SnSe2 in R-3m, rhombohedral
functional: rVV10
lowest optical phonon frequency at Γ (imaginary shown as negative): 93.45 cm⁻¹

Cd2ZnTe3 in Cmc2_1, orthorhombic
functional: r²SCAN
remark: without LO-TO splitting
maximum zone-center phonon frequency (no LO-TO splitting): 181 cm⁻¹

WMoPt2 in I4/mmm
functional: r2SCAN+SOC
remark: doubtful: it includes the strain energy of another functional's geometry
ΔE (vs. Pmm2 phase): 68.06 meV atom⁻¹

fergusonite LuNbO4, (001) biaxial strain, ε = +1%
functional: HSE06
a-axis length: 7.057 Å
unit-cell parameter b: 10.97 Å
unit-cell parameter c: 5.050 Å
D_calc: 7.644 g/cm3
average nearest-neighbor distance ⟨dNN⟩: 1.936 Å
smallest first-neighbour distance of oxygen: 1.846 Å
experimental value: LuNbO4 (C2/c): a = 6.981, b = 10.827, c = 5.041 Å (single crystal, single-crystal X-ray diffraction, on the paper's own axes)